SevenNet-0 (machine-learned potential) run on YIG (yttrium iron garnet) finished: V/N = 12.4 A^3/atom [observed: volume 11.84 Å³/atom (diffraction)]